DFT results

lithium hydroxide in R3m, no. 160 | r2SCAN | lowest Γ-point phonon frequency excluding acoustic modes (imaginary reported as negative) 365.6 cm-1 | mean electronic dielectric constant ε∞ 2.408
BiNiY in F-43m, no. 216, constrained to the YPtBi lattice | r2SCAN | net magnetization 0.00 μ_B/atom
GeSiN2O in P21, no. 4, biaxial ε∥ = +2.25%, (100) plane | PBE (remark: doubtful) | direction-averaged hole mass mh (harmonic mean) 6.575 m_0 | E_strained − E_unstrained 9.395 meV atom⁻¹
B27 titanium monosilicide | LDA | electronic density of states near the Fermi level (within about 0.2 eV) 0.293 states/eV per atom
TiNbN2 in R3m, no. 160, constrained to the HfTiN2 lattice | PBEsol | electronic density of states near the Fermi level (within about 0.2 eV) 0.589 states/eV per atom | mean carrier speed at the Fermi energy 3.866 10⁵ m/s | Drude plasma energy ħω_p averaged over directions 4.680 eV | intraband plasma frequency ωp (E ∥ ab) 4.734 eV | product of resistivity and electron mean free path, averaged over directions 9.882 10⁻¹⁶ Ω m² | (ρλ)_ab 9.378 10⁻¹⁶ Ω m² [expt.: Ti0.5Nb0.5N (alloy, Fm-3m): plasma energy 8.57 eV (film, ellipsometry)]
Hf3CN2 in P21/m, +1% biaxial strain in the (001) plane | BLYP | electronic density of states near the Fermi level (within about 0.4 eV) 0.259 states/eV per atom
Ni2PdTiSi4 in Pm, no. 6, (001) biaxial strain, ε∥ = -3%, ε⊥ = 0 | LDA | average nearest-neighbor distance ⟨dNN⟩ 2.321 Å | shortest Ti–neighbor distance in the first coordination shell 2.449 Å | distance from Ti to its farthest first-shell neighbor 2.865 Å
LuLaCO in R3m, no. 160, +3% uniaxial deformation along [0001], cell otherwise fixed | PBEsol (remark: without LO-TO splitting) | highest optical phonon frequency at Γ 537 cm-1